Relaxed structures from a DFT study of AlAs (F-43m) with Si on 6.25% of the As sites (1.4×10²¹ cm⁻³); periodic array of neutral dopants, at the undoped r2SCAN lattice

They can include metastable forms, forms that only their symmetry keeps from distorting, and reference structures, such as a clean host or a free molecule. Many lattices were held, and may come from another functional.

A doped cell (Al16SiAs15), relaxed in r2SCAN on the undoped crystal's lattice:
{"group": "I-43m", "cell": {"a": 11.357}, "sites": [["Al", "8c", 0.1234, 0.1234, 0.8766], ["Al", "24g", 0.1248, 0.1248, 0.3746], ["As", "6b", 0, 0, 0.5], ["As", "24g", 0.0004, 0.2504, 0.7496], ["Si", "2a", 0, 0, 0]]}
